Calculated properties

YCo3Ni2 in P6/mmm by r2SCAN → volume 13.6 Å3/atom
Li8Nb2O9 in P-1 by r2SCAN → volume 9.5 Å3/atom
FeS6Ta3 in No. 182 by r2SCAN → volume 17.8 Å3/atom
La3NiPt in No. 11 by r2SCAN → volume 27.1 Å3/atom
CLaO in No. 12 by r2SCAN+rVV10 → volume 17.1 Å3/atom
Na2O9W3 in No. 164 by r2SCAN → volume 12.2 Å3/atom
AsNbO24P6Sn2 in No. 146 by r2SCANh → volume 13.0 Å3/atom
O6Si2V in No. 15 by HSE06 → volume 11.3 Å3/atom
B7ReY3 in No. 63 by r2SCAN → volume 11.9 Å3/atom [experiment: volume = 11.98 Å³/atom (diffraction)]
GeIn2O6Zn in No. 146 by r2SCAN → volume 11.2 Å3/atom
GeTe4Zr in No. 36 by r2SCAN+D4 → volume 30.4 Å3/atom [experiment: volume = 29.04 Å³/atom (150 K, diffraction)]
Au3CaGa3 in No. 11 by r2SCAN → volume 19.2 Å3/atom